Computed values

According to PET-OMAD-S (machine-learned potential), WRh₃ in P6₃/mmc has a V/N of 13.9 Å3/atom. In experiments on it, the volume is 14.00 Å³/atom (diffraction).
At the OFR2 level, TaTi₂Ru₃ in P4/mmm shows a V/N of 14.7 Å3/atom.
At the r2SCAN+D3(BJ) level, LaPt2Ag2 in Fmmm shows a V/N of 20.5 Å3/atom.
According to DFT (LDA), YRhTe in F-43m ((111) in-plane biaxial strain of -2.4%) has a V/N of 21.2 Å3/atom.
At the DFT-r2SCAN level, RbAlSe2 in R-3m shows a V/N of 25.2 Å3/atom.
At the BEEF-vdW level, Cs₂AuCl in Cmcm ((001) in-plane biaxial strain of +2.4%) (remark: doubtful: it relaxed to a cell whose proportions differ from the given one's by over 8%) shows a V/N of 48.6 Å3/atom.
At the r2SCAN+D3(BJ) level, BiSBr in P2₁/m ((100) in-plane biaxial strain of -1.6%) shows a V/N of 30.2 Å3/atom. Experimentally, unstrained BiSBr (Pnma) has a volume of 26.00 Å³/atom (diffraction).
At the GAM level, InGa₂P₃ in I-4m2 (under 8 GPa) shows a V/N of 20.6 Å3/atom.